According to r²SCAN, Hf5Si3 (I4/mcm) has an average vacancy-set energy of 1.95 eV.
According to r2SCANh, Sr3Cd2As2Se2 (R-3m) has a calculated bandgap of 1.66 eV.
At the r2SCAN+rVV10 level, the (0001) surface of BaPbTe2 (R-3m) shows a specific surface energy of 0.45 J/m².
According to HSE06+D3, BaSrAsF (P2₁/c) has a calculated smallest valence-to-conduction band separation at the same k-point of 2.43 eV, a calculated fundamental gap including spin–orbit effects of 2.37 eV, a density of 4.98 g cm⁻³ and an energy above the lowest-energy combination of other phases of 16 meV/atom.
According to r2SCANh, LiCu15B16OSe31 (P1) has a formation enthalpy of -0.29 eV per atom.
According to a hybrid's calculation of manganese's light (HSE06 ΔSCF on r2SCAN+U's structure, scaled to measurement), MgBe₂F₆ (C2/c) has a Mn²⁺ emission energy of 2.49 eV.
As measured, NdCoAsO (P4/nmm) has an ordered moment of 1.39 μB (tetragonal ZrCuSiAs type, for Nd, 0.3 K, powder neutron diffraction). At the r²SCAN level, NdCoAsO (P4/nmm) (remark: 4f moments left out; the magnetic order is undecided) shows a maximum local magnetic moment of 0.64 μ_B, a spontaneous magnetization of 0.10 T, an absolute spin polarisation at the Fermi level of 36 % and a FM stabilisation energy against the most favourable competing order of 0.0 meV per magnetic atom.
According to HSE06, NdTaO₄ (neodymium tantalate) (I4̄) (remark: 4f levels left out) has a calculated smallest valence-to-conduction band separation at the same k-point of 5.94 eV.